{"formula": "Cu2ZnGeSe4", "sg": "Pmn21", "case": "-1.6% biaxial strain in the (100) plane", "xc": "HSE06 hybrid DFT", "computed smallest direct gap [eV]": 1.028, "measured": "unstrained Cu2ZnGeSe4 (I-4): band gap 1.38 eV (powder, diffuse reflectance)"}